At the PET-OMAD-S (machine-learned potential) level, orthorhombic ordered Sn0.25Si0.5Ge0.25 (Fmm2, no. 42) shows a shear modulus (Hill average) of 27.95 GPa, a Young's modulus (Hill average) of 72.81 GPa, an energy of mixing from SnSi3 and SnGe3 in the Fmm2 structure of 3.957 meV/atom, a Poisson's ratio (Hill average) of 0.302, a Vickers hardness (empirical estimate) of 4.221 GPa and a longitudinal speed of sound in a polycrystal of 4.925 km/s.
According to GGA-PBE, cubic ordered Mg0.5Zn0.5Ga2O4 (F-43m, no. 216) has a shear modulus (Hill average) of 76.15 GPa, a Young's modulus (Hill average) of 198.0 GPa, an energy of mixing from MgGa2O4 and ZnGa2O4 in the Fd-3m structure of -1.526 meV/atom, a Poisson's ratio (Hill average) of 0.300, a longitudinal speed of sound in a polycrystal of 6.999 km/s and a transverse speed of sound in a polycrystal of 3.739 km/s.
According to PET-OMat-S (machine-learned potential), Ga2AlAs2Sb (P3m1) has a shear modulus (Hill average) of 33.63 GPa, a Young's modulus (Hill average) of 83.77 GPa, an elastic constant C11 of 104.6 GPa, an elastic constant C12 of 32.32 GPa, an elastic constant C13 of 26.18 GPa and an elastic constant C33 of 115.1 GPa.
According to MACE-MPA-0 (machine-learned potential), orthorhombic Cu2NiSn (Cmcm, no. 63) has a shear modulus (Hill average) of 43.63 GPa and a Young's modulus (Hill average) of 117.1 GPa.
At the SevenNet-l3i5 (machine-learned potential) level, Cs2CaHgF6 (Fm-3m) shows a shear modulus (Hill average) of 16.85 GPa, a Young's modulus (Hill average) of 44.97 GPa, a highest zone-centre vibration of the computed cell of 438.4 cm⁻¹ and an energy of mixing from CsHgF3 and CsCaF3 in the Pm-3m structure of 11.40 meV/atom.
At the PET-OMat-S (machine-learned potential) level, hexagonal ordered Ta0.5Nb0.5C (P-6m2, no. 187) shows a shear modulus (Hill average) of 133.5 GPa, a Young's modulus (Hill average) of 346.6 GPa, an elastic constant C11 of 497.9 GPa, an elastic constant C12 of 154.2 GPa, an elastic constant C13 of 200.7 GPa and an elastic constant C33 of 468.2 GPa.
At the PET-OMAD-S (machine-learned potential) level, trigonal TaTi5C4Si2 (P3m1, no. 156) shows a shear modulus (Hill average) of 128.1 GPa, a Young's modulus (Hill average) of 313.4 GPa, an elastic constant C11 of 328.3 GPa, an elastic constant C12 of 102.7 GPa, an elastic constant C13 of 125.6 GPa and an elastic constant C33 of 334.9 GPa.
According to PET-MAD-S 1.6 (machine-learned potential), rhombohedral Pb2CGe (R3m, no. 160) has a shear modulus (Hill average) of 22.82 GPa, a Young's modulus (Hill average) of 59.99 GPa, an elastic constant C11 of 83.79 GPa, an elastic constant C12 of 36.87 GPa, an elastic constant C13 of 36.84 GPa and an elastic constant C33 of 96.25 GPa.
At the MACE-MPA-0 (machine-learned potential) level, Bi2Sb2SeSTe4 (Cm) shows a shear modulus (Hill average) of 10.08 GPa, a Young's modulus (Hill average) of 24.62 GPa, a highest zone-centre vibration of the computed cell of 188.2 cm⁻¹, an energy of mixing from BiSbSeTe2 and BiSbSTe2 in the Cm structure of 2.311 meV/atom, a Poisson's ratio (Hill average) of 0.222 and a longitudinal speed of sound in a polycrystal of 2.106 km/s.
At the EAM (force field) level, trigonal NiCu2Al (P3m1, no. 156) shows a shear modulus (Hill average) of 27.76 GPa, a Young's modulus (Hill average) of 73.88 GPa, an elastic constant C11 of 105.6 GPa, an elastic constant C12 of 61.36 GPa, an elastic constant C13 of 41.79 GPa and an elastic constant C33 of 157.6 GPa.
According to MACE-MPA-0 (machine-learned potential), BaCaGa8 (Cmmm) has a shear modulus (Hill average) of 21.02 GPa, a Young's modulus (Hill average) of 53.98 GPa and a highest zone-centre vibration of the computed cell of 219.4 cm⁻¹.
At the GGA-PBEsol level, Si3Ge3N8 (Cc) shows a shear modulus (Hill average) of 108.4 GPa and a Young's modulus (Hill average) of 275.3 GPa.
At the GFN1-xTB (tight binding) level, trigonal In2GaAl3P6 (P31m, no. 157) shows a shear modulus (Hill average) of 31.48 GPa, a Young's modulus (Hill average) of 82.14 GPa, a highest zone-centre vibration of the computed cell of 366.0 cm⁻¹, an energy of mixing from InAlP2 and GaAlP2 in the P3m1 structure of -38.71 meV/atom, a Poisson's ratio (Hill average) of 0.305 and a Vickers hardness (empirical estimate) of 4.753 GPa.
According to GGA-PBE, cubic ordered AlSb0.75As0.25 (P-43m, no. 215) has a shear modulus (Hill average) of 32.13 GPa, a Young's modulus (Hill average) of 80.00 GPa, an elastic constant C11 of 82.92 GPa, an elastic constant C12 of 36.98 GPa, an elastic constant C44 of 40.23 GPa and a Poisson's ratio (Hill average) of 0.245.
According to PET-OMat-S (machine-learned potential), tetragonal CoPt3Ni2 (P4/mmm, no. 123) has a shear modulus (Hill average) of 88.73 GPa, a Young's modulus (Hill average) of 231.1 GPa, an elastic constant C11 of 349.1 GPa, an elastic constant C12 of 106.2 GPa, an elastic constant C13 of 149.6 GPa and an elastic constant C33 of 253.2 GPa.
At the SevenNet-0 (machine-learned potential) level, Ti2PtNiSi4 (Pm) shows a shear modulus (Hill average) of 42.47 GPa and a Young's modulus (Hill average) of 116.4 GPa.
At the GGA-PBE level, tetragonal ordered Na0.5Li0.5CuSe (P4mm, no. 99) shows a shear modulus (Hill average) of 16.19 GPa, a Young's modulus (Hill average) of 41.24 GPa, an elastic constant C11 of 91.32 GPa and an elastic constant C12 of 8.48 GPa.
At the MACE-MPA-0 (machine-learned potential) level, trigonal Au3CuSn4 (P-3m1, no. 164) shows a shear modulus (Hill average) of 16.85 GPa, a Young's modulus (Hill average) of 46.86 GPa, an elastic constant C11 of 89.68 GPa, an elastic constant C12 of 67.63 GPa, an elastic constant C13 of 53.21 GPa and an elastic constant C33 of 114.8 GPa.
According to PET-OMat-S (machine-learned potential), orthorhombic ordered NiGe0.5Si0.5 (Pmc21, no. 26) has a shear modulus (Hill average) of 56.06 GPa and a Young's modulus (Hill average) of 149.3 GPa.
According to PET-MAD-S 1.6+D3(BJ) (machine-learned potential), monoclinic YSc2Al2N5 (C2/m, no. 12) has a shear modulus (Hill average) of 140.0 GPa and a Young's modulus (Hill average) of 340.3 GPa.
At the MACE-MPA-0 (machine-learned potential) level, IrRu3Se8 (R-3) shows a shear modulus (Hill average) of 102.4 GPa, a Young's modulus (Hill average) of 256.6 GPa, a highest zone-centre vibration of the computed cell of 255.2 cm⁻¹, an energy of mixing from RuSe2 and IrSe2 in the Pa-3 structure of -20.87 meV/atom, a Poisson's ratio (Hill average) of 0.253 and a longitudinal speed of sound in a polycrystal of 6.014 km/s.
According to PET-OMAD-S (machine-learned potential), orthorhombic ordered RuGe0.5Si0.5 (Pmn21, no. 31) has a shear modulus (Hill average) of 102.8 GPa and a Young's modulus (Hill average) of 265.8 GPa.
At the GGA-PBEsol level, cubic ordered Na2Se0.75S0.25 (Pm-3m, no. 221) shows a shear modulus (Hill average) of 16.08 GPa, a Young's modulus (Hill average) of 40.20 GPa, a highest zone-centre vibration of the computed cell of 234.7 cm⁻¹, an energy of mixing from Na2S and Na2Se in the Fm-3m structure of 2.957 meV/atom, a Poisson's ratio (Hill average) of 0.250 and a longitudinal speed of sound in a polycrystal of 4.387 km/s.
At the SevenNet-0 (machine-learned potential) level, tetragonal Li2Pd4BiAsO8 (P4mm, no. 99) shows a shear modulus (Hill average) of 20.22 GPa, a Young's modulus (Hill average) of 54.14 GPa, a highest zone-centre vibration of the computed cell of 522.5 cm⁻¹, an energy of mixing from LiPd2BiO4 and LiPd2AsO4 in the P4/nmm structure of -4.732 meV/atom, a Poisson's ratio (Hill average) of 0.339 and a longitudinal speed of sound in a polycrystal of 3.529 km/s.
At the GGA-PBEsol level, Mg3ZnF8 (Immm) shows a shear modulus (Hill average) of 46.18 GPa, a Young's modulus (Hill average) of 120.2 GPa, a highest zone-centre vibration of the computed cell of 506.4 cm⁻¹, an energy of mixing from MgF2 and ZnF2 in the P42/mnm structure of 1.138 meV/atom, a Poisson's ratio (Hill average) of 0.302 and a longitudinal speed of sound in a polycrystal of 6.717 km/s.
According to GGA-PBEsol, tetragonal ordered Hf0.75Zr0.25SiS (I4mm, no. 107) has a shear modulus (Hill average) of 94.92 GPa, a Young's modulus (Hill average) of 233.6 GPa, a highest zone-centre vibration of the computed cell of 432.3 cm⁻¹, an energy of mixing from ZrSiS and HfSiS in the P4/nmm structure of 0.200 meV/atom, a Poisson's ratio (Hill average) of 0.231 and a longitudinal speed of sound in a polycrystal of 6.062 km/s.
At the rigid-ion Morse (force field) level, monoclinic ordered ZnZr0.5Ti0.5O3 (C2/m, no. 12) shows a shear modulus (Hill average) of 81.94 GPa, a Young's modulus (Hill average) of 209.9 GPa and a highest zone-centre vibration of the computed cell of 860.4 cm⁻¹.
At the GGA-PBE level, Cd4SeS3 (Pm-3m) shows a shear modulus (Hill average) of 32.38 GPa, a Young's modulus (Hill average) of 84.09 GPa, an energy of mixing from CdS and CdSe in the Fm-3m structure of 12.02 meV/atom, a Poisson's ratio (Hill average) of 0.298, a longitudinal speed of sound in a polycrystal of 4.327 km/s and a transverse speed of sound in a polycrystal of 2.319 km/s.
According to PET-OMAD-S (machine-learned potential), hcp Mg has a shear modulus (Hill average) of 19.65 GPa, a Young's modulus (Hill average) of 49.76 GPa, an elastic constant C11 of 62.88 GPa, an elastic constant C12 of 25.17 GPa, an elastic constant C13 of 18.91 GPa and an elastic constant C33 of 67.66 GPa. Measurements on it find a shear modulus of 17.3 GPa (single crystal, Hill average of measured single-crystal constants), a Young's modulus of 44.8 GPa (298 K), a C11 of 59.28 GPa (single crystal, 300 K), a C12 of 25.6 GPa (single crystal, 298 K, adiabatic, ultrasonic pulse), a C13 of 21.57 GPa (single crystal, 300 K) and a C33 of 62 GPa (hexagonal, single crystal).
According to MACE-MPA-0 (machine-learned potential), tetragonal SrPb2Ti3O9 (P4mm, no. 99) has a shear modulus (Hill average) of 35.38 GPa, a Young's modulus (Hill average) of 89.33 GPa, an elastic constant C11 of 181.9 GPa, an elastic constant C12 of 81.77 GPa, an elastic constant C13 of 50.84 GPa and an elastic constant C33 of 41.01 GPa.
According to PET-OMAD-S (machine-learned potential), In3Al2GaN6 (Cm) has a shear modulus (Hill average) of 70.32 GPa, a Young's modulus (Hill average) of 183.2 GPa, a highest zone-centre vibration of the computed cell of 701.2 cm⁻¹ and an energy of mixing from InGaN2 and InAlN2 in the R3m structure of -1.685 meV/atom.
At the PET-OMAD-S (machine-learned potential) level, cubic ordered Si0.125Ge0.875 (P-43m, no. 215) shows a shear modulus (Hill average) of 40.81 GPa, a Young's modulus (Hill average) of 101.8 GPa, an energy of mixing from Si and Ge in the Fd-3m structure of 5.315 meV/atom, a Poisson's ratio (Hill average) of 0.247, a Vickers hardness (empirical estimate) of 6.162 GPa and a longitudinal speed of sound in a polycrystal of 4.942 km/s.